Calculated properties

DFT (r2SCAN) run on CdCrO10V3 (C2/m) finished: net moment = 0.20 μB per atom
WC run on rock-salt LaTe (Fm-3m) finished: density of states within about 0.2 eV of the Fermi level = 0.678 states/eV per atom, mean Fermi velocity = 6.565 10⁵ m/s
DFT-PBE run on V2O3 (Pnma) finished: volume = 9.4 Å³ per atom [lab value: V2O3 (R-3c): volume = 9.88 Å³/atom (diffraction)]
DFT-PBE run on CoLa2O6Sn (Fm-3m), pressurized to 5 GPa finished: volume = 12.3 Å³ per atom
rSCAN run on CuAu-ordered AlAs2In finished: mean electron mass = 0.08 electron masses
PET-OMAD-S+D3(BJ) (machine-learned potential) run on ZrI4 (C2/c), -2.25% biaxial strain in the (001) plane finished: volume = 33.7 Å³ per atom
HSE06@PBE run on Ge2SSe3Sn2 (Pm), shear strain of +5.4% between the [010] and [001] directions finished: calculated smallest direct gap = 1.375 eV
LDA (VWN) run on SSe3Te2Zn6 (P3m1), pressurized to 1.5 GPa finished: calculated band gap = 0.18 eV
RPBE run on La2PbSnS6 (P21/c), -3.6% uniaxial strain along [100] finished: density of states within about 0.4 eV of the Fermi level = 0.208 states/eV per atom
SevenNet-0 (machine-learned potential) run on Ge2Ni2Th (P4/nmm) (remark: without LO-TO splitting) finished: top optical phonon = 239 cm⁻¹
PW91 run on InScN2 (R3m) finished: calculated band gap = 1.32 eV
PBE+D3 run on AlAsGa3P3 (Cm), (001) plane strained biaxially by +3% finished: mean electron mass = 0.09 electron masses